DFT results

r²SCAN gives Ti2RhSb3 [P-4m2] a magnetic moment per atom of 0.0 μB/atom.
r²SCAN predicts that Na<sub>2</sub>S [R3m] has a calculated density of 1.92 g/cc, a ΔE vs. competing phases of 57 meV/atom and a cohesive energy E<sub>c</sub> of 2.92 eV per atom. Experimentally, Na2S (Fm-3m) has a density of 1.86 g/cm³ (printed as specific gravity). Experimentally, Na2S (antifluorite, Fm-3m) has a cohesive energy of 207.4 kcal/mol.
r2SCAN+rVV10 gives CaTe<sub>2</sub> [P4/nmm] a volume of 30 Å³ per atom.
r²SCAN gives HoNbO<sub>4</sub> [C2/c] (remark: without LO-TO splitting) a highest Γ-point phonon frequency of 813 cm-1. As measured, HoNbO4 (C2/c) has a highest zone-centre phonon of 814 cm⁻¹ (fergusonite, monoclinic, powder, Raman).
r²SCAN gives Ac<sub>3</sub>AlN [Pm-3m] a volume of 30 Å³ per atom.
r²SCAN predicts that O3-NaScO<sub>2</sub> has a calculated density of 3.56 g/cc, a ΔE vs. competing phases of -195 meV/atom and a cohesive energy E<sub>c</sub> of 5.81 eV per atom.
r2SCAN+rVV10 predicts that Ca<sub>5</sub>Au<sub>2</sub>Cd [I4/mcm] has a current spin polarization P (majority minus minority) of 0.0 %, an rms Fermi velocity of 4.08 10⁵ m/s, a smallest unscreened plasma frequency for any polarisation direction of 2.93 eV, a resistivity–mean free path product of 21.4 10⁻¹⁶ Ω m², a ρλ along the best axis of 20.2 10⁻¹⁶ Ω m² and a resistivity–mean free path product along the least favorable axis of 24.1 10⁻¹⁶ Ω m².
r²SCAN gives ScAuSi [P-6m2] a calculated density of 8.44 g/cc, a ΔE vs. competing phases of -56 meV/atom and a total density of states (TDOS) at E<sub>F</sub> of 0.12 per eV per atom.
rev-vdW-DF2 predicts that GeSbTe [R-3m] has a volume of 30 Å³ per atom.
r2SCAN with the coupling to phonons gives CuIn [P6/mmm] an electronic specific heat coefficient γ calculated with r2SCAN of 1.97 mJ/(mol K²).
r²SCAN gives Zr<sub>2</sub>Ga<sub>3</sub> [Fdd2] a current spin polarization P (majority minus minority) of 0.0 %, a smallest unscreened plasma frequency for any polarisation direction of 2.58 eV, a maximum directional plasma frequency ω<sub>p</sub>,max of 4.09 eV, a resistivity–mean free path product of 19.7 10⁻¹⁶ Ω m², a ρλ along the best axis of 13.7 10⁻¹⁶ Ω m² and a resistivity–mean free path product along the least favorable axis of 27.7 10⁻¹⁶ Ω m².
r²SCAN predicts that AlB2-type CaGa<sub>2</sub> [P6/mmm] has a calculated density of 4.35 g/cc, a ΔE vs. competing phases of 20 meV/atom, a cohesive energy E<sub>c</sub> of 3.17 eV per atom and a total density of states (TDOS) at E<sub>F</sub> of 0.45 per eV per atom.
r²SCAN gives Sr<sub>4</sub>Bi<sub>3</sub>Te [Pm-3m] a magnetic moment per atom of 0.0 μB/atom.
r²SCAN gives Sr<sub>2</sub>BiTaO<sub>6</sub> [P2<sub>1</sub>] a high-frequency dielectric constant ε<sub>∞</sub> (r2SCAN) of 4.39.
optB86b-vdW gives NbMoN [P4/nmm] an E<sub>form</sub> of -0.9 eV per atom.
GGA-PBEsol predicts that ThRhIn<sub>5</sub> [P4/mmm] has an intrinsic resistivity at 300 K of 15 μΩ cm.